Calculated properties

With hybrid DFT (HSE06), we obtain for C3 Ta3 Ti1 W2 (space group P3m1) a V/N of 13 Å³/atom.
Calculations on anti-CdI2-type tantalum hemicarbide (+1.5% equibiaxial strain in (11-20)) with PET-OMat-S (machine-learned potential) yield a V/N of 14 Å³/atom. In experiments on unstrained Ta2C (P-3m1), the volume is 13.77 Å³/atom (293 K, diffraction).
With r2SCAN-L, we obtain for Co2 Ge1 Re1 (space group Fm-3m) a V/N of 13 Å³/atom.
With DFT-PBEsol, we obtain for Hf3 Ni4 V1 (space group P4/mmm) a V/N of 15 Å³/atom.
Calculations on Ca1 S1 Sc1 Se1 (space group R3m) with DFT-PBEsol yield a V/N of 21 Å³/atom.
With PET-MAD-S 1.6 (machine-learned potential), we obtain for Al2 Cu2 Rh1 (space group P4/m) (-0.5% equibiaxial strain in (001)) (remark: doubtful: it relaxed to a cell whose proportions differ from the given one's by over 8%) a V/N of 13 Å³/atom.
Calculations on Nb1 Rh2 Ru2 W1 (space group Imm2) with SevenNet-0 (machine-learned potential) yield a V/N of 15 Å³/atom.
With MS1, we obtain for Al3 As4 In3 P2 (space group P3m1) a V/N of 25 Å³/atom.
Calculations on Ba2 Mg1 S6 U1 (space group Fm-3m) with DFT-PBEsol yield a V/N of 25 Å³/atom.
Calculations on As2 Ga3 N1 (space group I-4m2) (+1.6% equibiaxial strain in (001)) with PET-OMat-S+D3(BJ) (machine-learned potential) yield a V/N of 19 Å³/atom.
Calculations on IrAsTe (space group Pca21) (-0.75% uniaxial strain along [010]) with hybrid DFT (HSE06) yield a V/N of 19 Å³/atom.
Calculations on Ba3 O9 Sc4 (space group R-3) with DFT-PBEsol yield a V/N of 14 Å³/atom.
Calculations on Ba2 Ir3 O8 (space group C2/m) (+2.4% equibiaxial strain in (001)) with DFT-PBEsol yield a V/N of 15 Å³/atom.
Calculations on TiCuNi3Al (space group Amm2) with MACE-MPA-0 (machine-learned potential) yield a V/N of 12 Å³/atom.
Calculations on Ag1 Cu2 Fe1 (space group I-4m2) with EAM (force field) yield a V/N of 14 Å³/atom.
Calculations on Ga1 Li1 S4 Zn2 (space group I-42m) (-0.8% equibiaxial strain in (100)) with MACE-MPA-0+D3(BJ) (machine-learned potential) yield a V/N of 19 Å³/atom.
Calculations on VWMoPd (space group I4mm) with PET-OMat-S (machine-learned potential) yield a V/N of 15 Å³/atom.
Calculations on Ba2 O6 Ta1 Ti1 (space group Fm-3m) (at 4.5 gigapascals) with DFT (r2SCAN) yield a V/N of 13 Å³/atom.
Calculations on Al2 Ga1 S3 (space group C2/m) with r2SCAN+D3(BJ) yield a V/N of 22 Å³/atom.
With DFT (r2SCAN), we obtain for Fe4Si3Ge3 (space group C222) (+0.75% uniaxial strain along [001]) a V/N of 13 Å³/atom.
With DFT-PBEsol, we obtain for Mo1 Pt4 (space group I4/m) a V/N of 15 Å³/atom.
Calculations on Ca1 Fe1 N2 Sr1 (space group C2/m) (-0.75% [100] uniaxial strain) with DFT (r2SCAN) yield a V/N of 18 Å³/atom.
Calculations on Sr3Al2Sn4 (space group C2/m) with hybrid DFT (HSE06) yield a V/N of 30 Å³/atom.
With CHGNet 0.3.0 (machine-learned potential), we obtain for double perovskite tricalcium tungstate (+2.4% [100] uniaxial strain) a V/N of 13 Å³/atom. In the lab, unstrained Ca3WO6 (P21/c) shows a volume of 12.91 Å³/atom (diffraction).
With DFT-PBEsol, we obtain for Ni4 Ta3 (space group I4/mmm) a V/N of 14 Å³/atom.
Calculations on Co2 Ga1 Hf1 (space group P4/mmm) with DFT-PBEsol yield a V/N of 13 Å³/atom.
With PET-MAD-S 1.6 (machine-learned potential), we obtain for La1 Ru2 Si1 (space group Cmcm) (at 4 gigapascals) a V/N of 18 Å³/atom.
Calculations on platinum dioxide (space group Pa-3) with DFT-PBEsol yield a V/N of 10 Å³/atom.
Calculations on PbNb6S16 (space group Amm2) (at 1 GPa) with PET-OMat-S (machine-learned potential) yield a V/N of 23 Å³/atom.
Calculations on Fe1 Sb1 Zr1 (space group P6_3mc) with DFT (r2SCAN) (remark: doubtful) yield a V/N of 19 Å³/atom.
With MS-B86bl, we obtain for Au2 Mn1 (space group I4/mmm) a V/N of 16 Å³/atom.
With DFT (r2SCAN), we obtain for Ag1 Sc1 Se2 (space group Ama2) a V/N of 28 Å³/atom.